Computed values

* Ti2Mn3Si (P63/mmc): DFT-PBE largest spin moment on one atom 0.010 μB
* NiTiO2Br2, two-dimensional structure: RPBE largest spin moment on one atom 1.471 μB
* orthorhombic Cd2MnOF4 (Cmcm, no. 63): DFT-r2SCAN largest spin moment on one atom 4.610 μB
* monoclinic FePS3 (C2/m, no. 12): DFT (LDA) largest spin moment on one atom 3.309 μB [expt.: ordered moment 4.52 μB (monoclinic layered, single crystal, for Fe, 2 K, single-crystal neutron diffraction)]
* orthorhombic Na2MnNb2O7 (Cmcm, no. 63): DFT-r2SCAN largest spin moment on one atom 4.560 μB
* Cs2Co3O4 (C2/c): DFT-r2SCAN largest spin moment on one atom 2.550 μB
* tetragonal Pb2SnRuO6 (P4/mmm, no. 123), at 9 GPa: DFT-r2SCAN (remark: doubtful) largest spin moment on one atom 1.411 μB
* BaCaFeNbO6 (F-43m): LAK (remark: not the ground state) largest spin moment on one atom 4.173 μB
* CaCr4S8 (R-3m), spins ferromagnetic: DFT (LDA) largest spin moment on one atom 2.795 μB
* rhombohedral K4CrPtF12 (R-3m, no. 166), +1% biaxial strain in the (0001) plane: DFT-PBE largest spin moment on one atom 1.605 μB, energy relative to the unstrained cell 0.263 meV/atom, mean in-plane stress, positive in tension 0.254 GPa
* Ca4Mn5P5 (Amm2): DFT-PBE largest spin moment on one atom 3.490 μB
* Li4Co3OF8 (Cm), -2% biaxial strain in the (100) plane: DFT-PBEsol largest spin moment on one atom 2.534 μB, energy relative to the unstrained cell 4.109 meV/atom, mean in-plane stress, positive in tension -3.605 GPa